Computed values

HoNiO3 (Pnma) by r2SCAN (remark: 4f moments left out) -> maximum local magnetic moment 1.32 μ_B, magnetic energy difference ΔE = E_other − EFM (lowest-energy other order) 12 meV per magnetic atom
rhombohedral CrAg6Cl12 (R-3, no. 148) by r2SCAN (remark: the magnetic order is undecided) -> maximum local magnetic moment 2.67 μ_B, μ0M 0.07 T, spin polarization ratio at the Fermi energy (absolute value) 14 %, magnetic energy difference ΔE = E_other − EFM (lowest-energy other order) -3 meV per magnetic atom
monoclinic VMn2O5 (C2/m, no. 12) by r2SCAN+U -> maximum local magnetic moment 3.98 μ_B, μ0M 0.97 T, magnetic energy difference ΔE = E_other − EFM (lowest-energy other order) 2 meV per magnetic atom
orthorhombic IrLi3 (Pnma, no. 62) by r2SCAN (remark: the magnetic order is undecided) -> maximum local magnetic moment 0.14 μ_B, μ0M 0.02 T, spin polarization ratio at the Fermi energy (absolute value) 53 %, magnetic energy difference ΔE = E_other − EFM (lowest-energy other order) 0.0 meV per magnetic atom
HoMnGe (Pnma) by r2SCAN (remark: 4f moments left out) -> maximum local magnetic moment 3.81 μ_B, μ0M 0.00 T, spin polarization ratio at the Fermi energy (absolute value) 0.00 %, magnetic energy difference ΔE = E_other − EFM (lowest-energy other order) -72 meV per magnetic atom
orthorhombic BiSc2Tm (Cmcm, no. 63) by r2SCAN (remark: 4f moments left out; the magnetic order is undecided) -> maximum local magnetic moment 0.44 μ_B, μ0M 0.17 T, spin polarization ratio at the Fermi energy (absolute value) 22 %, magnetic energy difference ΔE = E_other − EFM (lowest-energy other order) 0.0 meV per magnetic atom
monoclinic Zn4Pd4Ti3 (C2/m, no. 12) by r2SCAN -> maximum local magnetic moment 0.57 μ_B, μ0M 0.00 T, spin polarization ratio at the Fermi energy (absolute value) 0.00 %, magnetic energy difference ΔE = E_other − EFM (lowest-energy other order) -5 meV per magnetic atom
tetragonal AlFe6Ge (P4/mmm, no. 123) by r2SCAN -> maximum local magnetic moment 2.70 μ_B, μ0M 1.80 T, spin polarization ratio at the Fermi energy (absolute value) 34 %, magnetic energy difference ΔE = E_other − EFM (lowest-energy other order) 47 meV per magnetic atom
tetragonal Fe2HoGe2 (I4/mmm, no. 139) by r2SCAN (remark: 4f moments left out) -> maximum local magnetic moment 2.76 μ_B, μ0M 0.75 T, spin polarization ratio at the Fermi energy (absolute value) 4 %, magnetic energy difference ΔE = E_other − EFM (lowest-energy other order) 34 meV per magnetic atom; vs observed: saturation moment per atom 1.94 μB (along c, 2 K, SQUID magnetisation at 55 kOe)
tetragonal MnMg2F6 (P42/mnm, no. 136) by r2SCAN+U (remark: the magnetic order is undecided) -> maximum local magnetic moment 4.25 μ_B, μ0M 0.56 T, magnetic energy difference ΔE = E_other − EFM (lowest-energy other order) 0.0 meV per magnetic atom
tetragonal Mo2Ba3O7 (I4/mmm, no. 139) by r2SCANh -> maximum local magnetic moment 0.94 μ_B, μ0M 0.00 T
monoclinic CrMn2I4Br2 (C2/m, no. 12) by r2SCAN -> maximum local magnetic moment 4.48 μ_B, μ0M 0.00 T, magnetic energy difference ΔE = E_other − EFM (lowest-energy other order) -4 meV per magnetic atom
tetragonal Ba4KO5 (I4/m, no. 87) by r2SCAN+rVV10 (remark: the magnetic order is undecided) -> maximum local magnetic moment 0.30 μ_B, μ0M 0.06 T, spin polarization ratio at the Fermi energy (absolute value) 100 %, magnetic energy difference ΔE = E_other − EFM (lowest-energy other order) 1 meV per magnetic atom
orthorhombic Ta2KTe4 (Pmm2, no. 25) by r2SCAN+rVV10 -> maximum local magnetic moment 0.33 μ_B, μ0M 0.00 T, magnetic energy difference ΔE = E_other − EFM (lowest-energy other order) -21 meV per magnetic atom
monoclinic Ti8CN3 (C2/m, no. 12) by r2SCAN (remark: the magnetic order is undecided) -> maximum local magnetic moment 0.15 μ_B, μ0M 0.18 T, spin polarization ratio at the Fermi energy (absolute value) 0.00 %, magnetic energy difference ΔE = E_other − EFM (lowest-energy other order) 3 meV per magnetic atom
Ni2Se3 (P-31c) by r2SCAN -> maximum local magnetic moment 0.68 μ_B, μ0M 0.04 T, spin polarization ratio at the Fermi energy (absolute value) 59 %
tetragonal Ga2Pt2Gd (P4/nmm, no. 129) by r2SCAN -> maximum local magnetic moment 7.10 μ_B, μ0M 0.00 T, spin polarization ratio at the Fermi energy (absolute value) 0.00 %, magnetic energy difference ΔE = E_other − EFM (lowest-energy other order) -8 meV per magnetic atom
orthorhombic Hf6CoN4 (Cmcm, no. 63) by r2SCAN -> maximum local magnetic moment 0.81 μ_B, μ0M 0.00 T, spin polarization ratio at the Fermi energy (absolute value) 0.00 %, magnetic energy difference ΔE = E_other − EFM (lowest-energy other order) -5 meV per magnetic atom
Na2Co12Si7 (P-6) by r2SCAN -> maximum local magnetic moment 1.25 μ_B, μ0M 0.00 T, spin polarization ratio at the Fermi energy (absolute value) 0.00 %, magnetic energy difference ΔE = E_other − EFM (lowest-energy other order) -10 meV per magnetic atom
tetragonal Ga2Zr2Sc (P4/mbm, no. 127) by r2SCAN -> maximum local magnetic moment 0.24 μ_B, μ0M 0.12 T, spin polarization ratio at the Fermi energy (absolute value) 48 %, magnetic energy difference ΔE = E_other − EFM (lowest-energy other order) 5 meV per magnetic atom
Sc6Co2Ru (Immm) by r2SCAN (remark: the magnetic order is undecided) -> maximum local magnetic moment 0.80 μ_B, μ0M 0.01 T, spin polarization ratio at the Fermi energy (absolute value) 18 %, magnetic energy difference ΔE = E_other − EFM (lowest-energy other order) 1 meV per magnetic atom
cubic Ni2SiO4 (Fd-3m, no. 227) by r2SCAN+U -> maximum local magnetic moment 1.70 μ_B, μ0M 0.00 T, magnetic energy difference ΔE = E_other − EFM (lowest-energy other order) -2 meV per magnetic atom; vs observed: Ni2SiO4 (Pnma): ordered moment 2.08 μB (for Ni, 2 K, neutron powder diffraction)
trigonal Al4GaFe7 (P-3m1, no. 164) by r2SCAN -> maximum local magnetic moment 2.63 μ_B, μ0M 1.29 T, spin polarization ratio at the Fermi energy (absolute value) 52 %, magnetic energy difference ΔE = E_other − EFM (lowest-energy other order) 23 meV per magnetic atom
tetragonal Sn2La4O (I4/mmm, no. 139) by r2SCAN -> maximum local magnetic moment 0.19 μ_B, μ0M 0.09 T, spin polarization ratio at the Fermi energy (absolute value) 47 %